Compound; Symmetry; measured; Method; Result
KAlH4; Pnma; -; DFT-r2SCAN; "band gap pressure coefficient -133 meV/GPa; calculated volume deformation potential of the band gap aV 1.68 eV; calculated derivative of the smallest direct gap with respect to ln V 1.33 eV; K 12.7 GPa"
CdBeO2; Pna21; -; DFT-r2SCAN; "band gap pressure coefficient 14.5 meV/GPa; calculated volume deformation potential of the band gap aV -2.22 eV; calculated derivative of the smallest direct gap with respect to ln V -2.26 eV; K 153 GPa"
Rb2TlCl3; #71; -; r2SCAN+rVV10; "band gap pressure coefficient -43.4 meV/GPa; calculated volume deformation potential of the band gap aV 0.89 eV; calculated derivative of the smallest direct gap with respect to ln V 0.76 eV; K 20.6 GPa"
Cs3P7; #76; -; r2SCAN+rVV10; "band gap pressure coefficient -50.1 meV/GPa; calculated volume deformation potential of the band gap aV 0.69 eV; calculated derivative of the smallest direct gap with respect to ln V 0.63 eV; K 13.9 GPa"
ZnPd3O6; #65; -; DFT-r2SCAN; "band gap pressure coefficient 3.0 meV/GPa; calculated volume deformation potential of the band gap aV -0.60 eV; calculated derivative of the smallest direct gap with respect to ln V -0.27 eV; K 202 GPa"
3R-molybdenum sulfide selenide; #160; -; r2SCAN+rVV10; "band gap pressure coefficient -92.9 meV/GPa; calculated volume deformation potential of the band gap aV 3.66 eV; calculated derivative of the smallest direct gap with respect to ln V -0.93 eV; K 39.4 GPa"
LaCuO2; #194; LaCuO2 (delafossite, rhombohedral, R-3m): bulk modulus 154 GPa (powder, high-pressure XRD); DFT-r2SCAN; "band gap pressure coefficient 4.1 meV/GPa; calculated volume deformation potential of the band gap aV -0.44 eV; calculated derivative of the smallest direct gap with respect to ln V 0.14 eV; K 107 GPa"
perovskite cerium scandate; -; bulk modulus 177 GPa (orthorhombic perovskite, 300 K, synchrotron powder XRD); r2SCAN+U; "band gap pressure coefficient -4.9 meV/GPa; calculated volume deformation potential of the band gap aV 0.83 eV; calculated derivative of the smallest direct gap with respect to ln V 0.63 eV; relative change in magnetic moment per unit volumetric strain, (dM/M)/(dV/V) 0.08; K 169 GPa"
SrAg2Se2; #166; -; DFT-r2SCAN; "band gap pressure coefficient 7.8 meV/GPa; calculated volume deformation potential of the band gap aV -0.40 eV; calculated derivative of the smallest direct gap with respect to ln V -0.40 eV; K 51.6 GPa"
MnCrGeF6; #9; -; r2SCAN+U; "band gap pressure coefficient -115 meV/GPa; calculated volume deformation potential of the band gap aV 1.61 eV; calculated derivative of the smallest direct gap with respect to ln V 1.60 eV; relative change in magnetic moment per unit volumetric strain, (dM/M)/(dV/V) 0.02; K 14.1 GPa"
NaC2O3N2H3; P21/m; -; DFT-r2SCAN; "band gap pressure coefficient -43.2 meV/GPa; calculated volume deformation potential of the band gap aV 1.05 eV; calculated derivative of the smallest direct gap with respect to ln V 1.05 eV; K 24.3 GPa"
Hf3SiO8; #215; -; DFT-r2SCAN; "band gap pressure coefficient 18.1 meV/GPa; calculated volume deformation potential of the band gap aV -4.59 eV; calculated derivative of the smallest direct gap with respect to ln V -4.72 eV; K 253 GPa"
SiAsS; #2; -; r2SCAN+rVV10; "band gap pressure coefficient 8.0 meV/GPa; calculated volume deformation potential of the band gap aV -0.15 eV; calculated derivative of the smallest direct gap with respect to ln V 0.99 eV; K 18.5 GPa"
Cu2ZrSe2S; #12; -; DFT-r2SCAN; "band gap pressure coefficient -52.8 meV/GPa; calculated volume deformation potential of the band gap aV 2.40 eV; calculated derivative of the smallest direct gap with respect to ln V 0.79 eV; K 45.4 GPa"
GdBi2O4Br; P4/mmm; -; DFT-r2SCAN; "band gap pressure coefficient -38.0 meV/GPa; calculated volume deformation potential of the band gap aV 2.47 eV; calculated derivative of the smallest direct gap with respect to ln V 2.16 eV; relative change in magnetic moment per unit volumetric strain, (dM/M)/(dV/V) 0.01; K 65.2 GPa"
GdBiO4; C2/c; -; DFT-r2SCAN; "band gap pressure coefficient 15.1 meV/GPa; calculated volume deformation potential of the band gap aV -2.03 eV; calculated derivative of the smallest direct gap with respect to ln V -2.28 eV; relative change in magnetic moment per unit volumetric strain, (dM/M)/(dV/V) 0.02; K 135 GPa"
anti-PbCl2-type caesium sulfide; -; bulk modulus 6.7 GPa; r2SCAN+rVV10; "band gap pressure coefficient 215 meV/GPa; calculated volume deformation potential of the band gap aV -3.53 eV; calculated derivative of the smallest direct gap with respect to ln V -4.25 eV; K 16.4 GPa"
CaAl2P2; P63/mmc; -; DFT-r2SCAN; "band gap pressure coefficient -26.1 meV/GPa; calculated volume deformation potential of the band gap aV 1.91 eV; K 73.1 GPa"
SrSbF7; #2; -; DFT-r2SCAN; "band gap pressure coefficient 2.1 meV/GPa; calculated volume deformation potential of the band gap aV -0.07 eV; calculated derivative of the smallest direct gap with respect to ln V -0.08 eV; K 33.2 GPa"
CsY5S8; #12; -; r2SCAN+rVV10; "band gap pressure coefficient -40.3 meV/GPa; calculated volume deformation potential of the band gap aV 1.63 eV; calculated derivative of the smallest direct gap with respect to ln V 3.12 eV; K 40.4 GPa"
Ba4Lu6O13; #45; -; DFT-r2SCAN; "band gap pressure coefficient -17.7 meV/GPa; calculated volume deformation potential of the band gap aV 1.90 eV; calculated derivative of the smallest direct gap with respect to ln V 1.90 eV; K 107 GPa"
C8H12FeKN8; #15; -; r2SCAN+rVV10; "band gap pressure coefficient -49.6 meV/GPa; calculated volume deformation potential of the band gap aV 0.67 eV; calculated derivative of the smallest direct gap with respect to ln V 0.67 eV; K 13.5 GPa"
C2H8NCl; #11; -; r2SCAN+rVV10; "band gap pressure coefficient 199 meV/GPa; calculated volume deformation potential of the band gap aV -2.95 eV; calculated derivative of the smallest direct gap with respect to ln V -2.91 eV; K 14.8 GPa"
lithium manganate; #12; LiMn2O4 (cubic spinel, Fd-3m): bulk modulus 119 GPa (powder, 300 K, high-pressure synchrotron XRD); r2SCAN+U; "band gap pressure coefficient -3.2 meV/GPa; calculated volume deformation potential of the band gap aV 0.43 eV; calculated derivative of the smallest direct gap with respect to ln V 1.45 eV; relative change in magnetic moment per unit volumetric strain, (dM/M)/(dV/V) 0.29; K 132 GPa"